Computed values

Formula; Space group; Case; Method; Remark; Result; observed
HfO₈Zr₃; P4̄m2, #115; ε_biax = +0.8% in the (001) plane; GW (G0W0@PBE); -; theoretical band gap 5.5 eV; -
Sc₄Se₃Te₃; Pm, #6; -; GGA-PBE; doubtful: it includes the strain energy of another functional's geometry; E_form -1.4 eV atom⁻¹; -
CdSe₄Zn₃; Cm, #8; at 12 GPa; GGA-PBE; -; hole effective mass (harmonic mean over directions) 0.297 m_0; -
AlAs₄GaIn₂; Fmm2, #42; -; PET-OMat-S+D3(BJ) (machine-learned potential); -; average volume per atom 26 A^3/atom; -
CN₄TaTi₄; Imm2, #44; -; GGA-PBE; -; near-Fermi-level density of states (DOS, window half-width ≈ 0.2 eV) 0.413 states/eV per atom; -
MoSi₈W₃; Cmmm, #65; ε_biax = -0.5% in the (100) plane; r²SCAN; -; "distance from W to its farthest first-shell neighbor 2.612 Å; lattice strain perpendicular to the (100) planes 0.168 %"; -
GaInN₂; P3m1, #156; uniaxially strained by -1.5% along [112̄0], zero transverse strain; HSE06@PBE; -; theoretical minimum direct energy gap 1.368 eV; In0.5Ga0.5N (alloy, wurtzite, P63mc): band gap = 1.75 eV (film, 295 K, optical absorption)
Ga₂InO₆Sc; Cm, #8; ε_biax = +1% in the (001) plane; GGA-PBEsol; -; conduction-band effective mass 0.30 m_0; -